Calculated properties

CS14 [R-3m]
functional: vdW-DF-cx
volume: 24 Å^3/atom
experiment: volume 25.30 Å³/atom (diffraction)

gallium oxide [Pbcn], (010)-plane biaxial strain: +0.5%
functional: DSH
theoretical energy gap: 5.4 eV
experiment: unstrained Ga2O3 (C2/m): band gap 4.8 eV (approximate)

W3Mo [R-3m]
functional: HSE06
D(E) averaged from about 0.4 eV below to about 0.4 eV above EF: 0.370 states/eV per atom

Sc4TiO8 [C2/m]
functional: HSE06
theoretical energy gap: 4.5 eV

GaAl6BN8 [P-4m2], +2% biaxial strain in the (001) plane
functional: M06-HF
theoretical energy gap: 9.7 eV

CaSn2 [P-3m1], +4.5% uniaxial strain along [11-20]
functional: HISS
theoretical energy gap: 0.0 eV

PtNi2Cu3 [P-6m2]
functional: r2SCAN
ΔEf: 0.0 eV per atom

Zr2N [I41/amd]
functional: SevenNet-0 (machine-learned potential)
relative energy vs. the P42/mnm polymorph: 4.68 meV per atom